DFT results

formula, symmetry, case, method, remark, result, expt.
Zr2PtPd, Cmmm, -, PET-MAD-S 1.6 (machine-learned potential), -, G_Hill 35.78 GPa; Young's modulus (Voigt–Reuss–Hill average) 98.41 GPa; Poisson's ratio ν_H in the Hill approximation 0.375; aggregate compressional wave velocity V_P 4.064 km/s; polycrystalline transverse sound velocity 1.815 km/s; Debye temperature derived from elastic moduli 230.5 K, -
ordered Cd0.875Hg0.125S, "P3m1, no. 156", -, DFT (PBEsol), -, ΔE_f -0.59 eV per atom, -
ZrNb3C2N2, P3m1, -, HSE06 hybrid DFT, -, ΔE_f -0.75 eV per atom, -
Zn2CdGe3As6, C2, -, HSE06 hybrid DFT, -, ΔE_f -0.16 eV per atom, -
B6Sb5P, P31m, +3% shear strain between [11-20] and [0001], PET-OMAD-S (machine-learned potential), -, ΔE vs. the undeformed cell 3.035 meV per atom; σ_shear 2.037 GPa, -
zircon-type ZrSiO4, -, -, mBJ, -, calculated energy band gap 5.65 eV, "band gap 6.5 eV (body-centred tetragonal, approximate experimental value)"
titanium niobium silicide Ti3NbSi2, "Cmmm, no. 65", -, r2SCAN meta-GGA, -, density ρ 5.238 g/cm³; nearest-neighbor distance averaged over all atoms 2.681 Å; cell parameter a 4.076 Å; cell parameter along the b axis 12.83 Å; length of lattice vector c 3.547 Å; mean distance between the niobium site and the 12 closest atoms 2.800 Å, -
Ti3CuB4, Pmmm, -, PET-OMAD-S (machine-learned potential), without LO-TO splitting, highest optical phonon frequency at Γ 856 cm-1, -
ordered In0.75Al0.25As0.75Sb0.25, "R3m, no. 160", -, HISS+SOC, doubtful: the gap is so narrow that the bands may be crossed or inverted, calculated minimum direct band gap 0.047 eV, -
Ti-Mo compound Ti3Mo5, "Im-3m, no. 229", -, DFT (PBEsol), -, mean atomic volume 15.2 Å³/atom, -
Hf2TaCN2, "I4mm, no. 107", in the Hf2ZrCN2 lattice, HSE06 hybrid DFT, -, calculated energy band gap 0.00 eV, -
zinc orthosilicate, "Cmmm, no. 65", -, MACE-MPA-0 (machine-learned potential), -, mean atomic volume 10.1 Å³/atom, Zn2SiO4 (R-3): volume 12.52 Å³/atom (diffraction)
D022 niobium trialuminide, -, -1% [100] uniaxial strain, PET-OMat-S (machine-learned potential), without LO-TO splitting, highest optical phonon frequency at Γ 355 cm-1, -
nickel cobalt germanide Ni3Co4Ge2, "P-3m1, no. 164", -, DFT-LDA, -, magnetic moment 0.45 Bohr magnetons per atom, -
Ta-Hf-W compound TaHf2W3, "P4/mmm, no. 123", -, r2SCAN meta-GGA, without LO-TO splitting, highest optical phonon frequency at Γ 175 cm-1, -
indium(II) telluride, "R-3m, no. 166", -, MN12-SX, -, calculated minimum direct band gap 0.546 eV, "InTe (I4/mcm): band gap 0.22 eV (polycrystal, optical absorption)"
nickel monoaluminide, "P213, no. 198", -, rSCAN, doubtful: it includes the strain energy of another functional's geometry, ΔE_f -0.65 eV per atom, "NiAl (Pm-3m): formation enthalpy -120 kJ/mol (give or take 0.041, by oxide melt solution calorimetry)"
NaAsS2, "Cc, no. 9", -, r²SCAN+D3(BJ), doubtful: it includes the strain energy of another functional's geometry, ΔE_f -0.79 eV per atom, -
Li2Tl2STe3, C2, +1% biaxial strain in the (001) plane, GW (G0W0 from r²SCAN), -, calculated minimum direct band gap 1.518 eV, -
strontium hexafluorozirconate, "Fm-3m, no. 225", -, r2SCAN meta-GGA, -, density ρ 2.793 g/cm³; nearest-neighbor distance averaged over all atoms 2.066 Å; cell parameter a 8.864 Å; mean distance between the zirconium site and the 6 closest atoms 2.016 Å, -
BaCaBiAsO6, R3, -, SOGGA11, -, electron band mass 0.44 m_0, -
Ag2GeTeO6, "R3, no. 146", -, HSE06 hybrid DFT, -, calculated energy band gap 2.09 eV, -
V-Ta-Sn compound V2TaSn, "Cmcm, no. 63", -1.5% isotropic strain within the (001) plane, DFT (PBEsol), -, mean atomic volume 15.6 Å³/atom, -
hafnium ruthenium arsenide HfRu2As2, "I4/mmm, no. 139", in the HfRu2P2 lattice, r2SCAN meta-GGA, -, wavenumber of the lowest-lying optical phonon at the Brillouin zone centre (negative if imaginary) 93.13 cm-1, -
strontium titanium lead oxide Sr2TiPbO6, "C2/m, no. 12", -, HISS, -, calculated minimum direct band gap 4.289 eV; G_Hill 72.57 GPa; Young's modulus (Voigt–Reuss–Hill average) 191.3 GPa; Poisson's ratio ν_H in the Hill approximation 0.318; aggregate compressional wave velocity V_P 6.339 km/s; polycrystalline transverse sound velocity 3.273 km/s, -
barium silver arsenide Ba2AgAs, "Fm-3m, no. 225", -, PET-MAD-S 1.6 (machine-learned potential), -, ΔE_f -0.89 eV per atom, -
Pd-Sn compound Pd5Sn, "C2, no. 5", -, PET-OMAD-S (machine-learned potential), -, wavenumber of the lowest-lying optical phonon at the Brillouin zone centre (negative if imaginary) 81.71 cm-1, -
Na2HgSnSe2S2, C2, -, HSE06 hybrid DFT, -, calculated energy band gap 2.26 eV, -
RaAuSeF, P4/nmm, "-1.5% biaxial strain in the (110) plane, other dimensions held", PET-MAD-S 1.6 (machine-learned potential), without LO-TO splitting, highest optical phonon frequency at Γ 232 cm-1, -
Y-Pd-Ag compound YPd4Ag, "F-43m, no. 216", -, HSE06 hybrid DFT, -, ΔE_f -0.66 eV per atom, -
Pt2Si, I4/mmm, +2.4% biaxial strain in the (100) plane, HSE06 hybrid DFT, -, electronic density of states near the Fermi level (within about 0.2 eV) 0.199 states/eV per atom; mean Fermi velocity ⟨v_F⟩ 13.18 10⁵ m/s; ΔE vs. the undeformed cell 12.14 meV per atom; avg. in-plane stress (+ = tension) 4.439 GPa, -
nickel cobalt silicide NiCo2Si3, "P4/mmm, no. 123", -, r2SCAN meta-GGA, -, electronic density of states near the Fermi level (within about 0.2 eV) 0.619 states/eV per atom, -